When C8H10MnN4O6 (space group P21/c, monoclinic) is calculated with r2SCAN+rVV10, the net spin moment is 0.00 Bohr magnetons per atom.

When Ba4InPu3O12 (space group Im-3m, cubic) is calculated with DFT (r2SCAN), the net spin moment is 0.55 Bohr magnetons per atom.

We ran r2SCAN+U on Sr3MnSb2O9 (space group P-3m1, trigonal) and found that its net spin moment is 0.00 Bohr magnetons per atom.

When La3Co2In7 (space group Cmmm) is calculated with DFT (r2SCAN), the net spin moment is 0.00 Bohr magnetons per atom.

When FeNb4Se8 (space group P63/mmc, hexagonal) is calculated with DFT (r2SCAN), the net spin moment is 0.25 Bohr magnetons per atom.

We ran DFT (r2SCAN) on tetragonal europium(II) titanate and found that its net spin moment is 0.00 Bohr magnetons per atom. Experimentally, it has a saturation moment per atom of 1.386 μB (powder, in a saturating field, 1.3 K, saturation magnetisation above 1.4 T).

We ran DFT (r2SCAN) on YCoSn3 (space group Cmmm, orthorhombic) and found that its net spin moment is 0.00 Bohr magnetons per atom.

We ran r2SCAN+U on RbRa2Fe2F9 (space group P1, triclinic) and found that its net spin moment is 0.00 Bohr magnetons per atom.

We ran r2SCAN+U on Sr2ZrMoO6 (space group P21/c, monoclinic) and found that its net spin moment is 0.00 Bohr magnetons per atom.

When NaLi3Pa2S6 (space group C2/m, monoclinic) is calculated with DFT (r2SCAN), the net spin moment is 0.00 Bohr magnetons per atom.

When CoMnSc2O6 (space group P21/c) is calculated with r2SCAN+U, the net spin moment is 0.60 Bohr magnetons per atom.

We ran DFT (r2SCAN) on europium(II) thiosilicate (Eu2SiS4) (space group P21, monoclinic) and found that its net spin moment is 2.00 Bohr magnetons per atom.